With PET-OMAD-S (machine-learned potential), we obtain for TaSiC<sub>2</sub> in R3m, No. 160 a formation energy of 0.07 eV per atom. Calculations on Co3Ni3Cd2N2 in Pmmm (+4.5% uniaxial strain along [100]) with r2SCAN yield a magnetic moment of 0.50 μB per atom. With MACE-MPA-0 (machine-learned potential), we obtain for V2Se3Te in P3m1 (remark: doubtful: it includes the strain energy of another functional's geometry) a formation energy of -0.57 eV per atom. With PET-OMat-S (machine-learned potential), we obtain for Co<sub>3</sub>Rh in Cmmm, No. 65 a volume of 11.9 Å³ per atom. With SevenNet-0 (machine-learned potential), we obtain for VCuLa<sub>2</sub>S<sub>6</sub> in Fm-3m, No. 225 (remark: without LO-TO splitting) a highest zone-center phonon of 443 cm⁻¹. With HSE06@PBE, we obtain for dolomite-type SrB2SnO6 in R-3 a theoretical band gap of 5.73 eV. Calculations on GaInS<sub>2</sub> in R3m, No. 160 with LDA yield a hole mass (harmonic mean over directions) of 0.241 m_e. With PET-MAD-S 1.6 (machine-learned potential), we obtain for Ni<sub>5</sub>Pt<sub>2</sub>IrSi<sub>8</sub> in Pm, No. 6 (biaxially strained by +2.4% in the (001) plane) a volume of 13.5 Å³ per atom. With r2SCAN, we obtain for dhcp aluminum in P6<sub>3</sub>/mmc, No. 194 (biaxially strained by +1% in the (0001) plane) a lowest optical phonon at the zone centre (negative if imaginary) of 97.03 cm⁻¹. Calculations on GaIn<sub>2</sub>Sb<sub>3</sub> in P3m1, No. 156 with LDA (remark: doubtful) yield a density of states within about 0.2 eV of the Fermi level of 0.033 states/eV per atom. Calculations on Au<sub>2</sub>Zr in I4/mmm, No. 139 with PBEsol yield a volume of 18.2 Å³ per atom. Calculations on InN (indium nitride) in F-43m, No. 216 with r2SCAN yield a volume of 15.7 Å³ per atom. Experiment gives InN (P63mc) a volume of 15.39 Å³/atom (diffraction). Calculations on Ti<sub>2</sub>CaSr<sub>2</sub>O<sub>7</sub> in I4mm, No. 107 with PBE yield a theoretical band gap of 1.84 eV. With PET-OMAD-S (machine-learned potential), we obtain for TlAgTe in Pnma, No. 62 (biaxially strained by -0.8% in the (001) plane) a volume of 26.8 Å³ per atom. As measured, unstrained TlAgTe (Pnma) has a volume of 27.63 Å³/atom (diffraction). Calculations on VZr2TaSi4 in Pmm2 with PET-OMat-S (machine-learned potential) yield a lowest optical phonon at the zone centre (negative if imaginary) of -48.95 cm⁻¹. With PBE, we obtain for TiZrSiGe in Pmmm, No. 47 (+1% [001] uniaxial strain) a volume of 17.3 Å³ per atom. Calculations on KLa2TaO6 in P4mm with PBE yield a density of 6.314 g/cm³, a mean distance to the nearest neighbour of 2.206 Å, a lattice constant a of 4.098 Å, a lattice constant c of 9.298 Å and a mean distance from the La site to its first shell of neighbours of 2.388 Å. Calculations on InAlPAs in Pmm2 with PW91 yield a volume of 24.7 Å³ per atom. With PET-OMat-S (machine-learned potential), we obtain for SbAlP<sub>2</sub> in R3m, No. 160 a lowest optical phonon at the zone centre (negative if imaginary) of 59.23 cm⁻¹. Calculations on HCoS<sub>2</sub> in Cmcm, No. 63 with r2SCAN yield a volume of 13.7 Å³ per atom. With EAM (force field), we obtain for PdCo<sub>3</sub> in P-6m2, No. 187 a shear modulus (Hill average) of 56.90 GPa, a Young's modulus (Hill average) of 154.2 GPa, an elastic constant C11 of 258.7 GPa, an elastic constant C12 of 157.5 GPa, an elastic constant C13 of 121.4 GPa and an elastic constant C33 of 282.1 GPa. Calculations on AlInZnO<sub>4</sub> in Imma, No. 74 with r2SCAN yield an electron effective mass of 0.28 electron masses. With PBEsol, we obtain for VO<sub>2</sub> (vanadium dioxide) in I4/m, No. 87 (at a pressure of 5 GPa) (remark: doubtful: the average over energy may be far from the value at the Fermi level itself, and can even change the other way) a density of states within about 0.4 eV of the Fermi level of 0.470 states/eV per atom and a spin polarisation near the Fermi level of 82.27 %. With PBE, we obtain for CdZnPb in P-6m2 (at 8 GPa) a volume of 21.1 Å³ per atom. Calculations on In<sub>2</sub>Zr<sub>4</sub>CN in P-3m1, No. 164 (in the Ti<sub>4</sub>In<sub>2</sub>CN lattice) with PBEsol yield a theoretical band gap of 0.00 eV. With rSCAN, we obtain for AlGa<sub>3</sub>Sc<sub>2</sub>N<sub>6</sub> in P3m1, No. 156 a theoretical band gap of 1.81 eV. Calculations on a two-dimensional structure of Si (silicon) with HSE06 (remark: doubtful) yield a work function of 4.65 eV. Calculations on B<sub>4</sub>N<sub>3</sub>P in P-6m2, No. 187 with PET-OMat-S+D3(BJ) (machine-learned potential) yield a volume of 10.8 Å³ per atom. Calculations on HgCd<sub>3</sub>S<sub>3</sub>Se in P3m1, No. 156 with HSE06 yield a theoretical band gap of 0.70 eV. Calculations on Cd<sub>2</sub>Ni<sub>3</sub>Co<sub>3</sub>C<sub>2</sub> in P4mm, No. 99 with r2SCAN yield a density of states within about 0.2 eV of the Fermi level of 0.562 states/eV per atom, a spin polarisation near the Fermi level of -36.76 % and a largest spin moment on one atom of 1.545 μB. With PBE, we obtain for Ga<sub>6</sub>WHf in C2/m, No. 12 a volume of 16.4 Å³ per atom. With GFN1-xTB (tight binding), we obtain for GeSi<sub>7</sub> in R3m, No. 160 a theoretical band gap of 0.48 eV.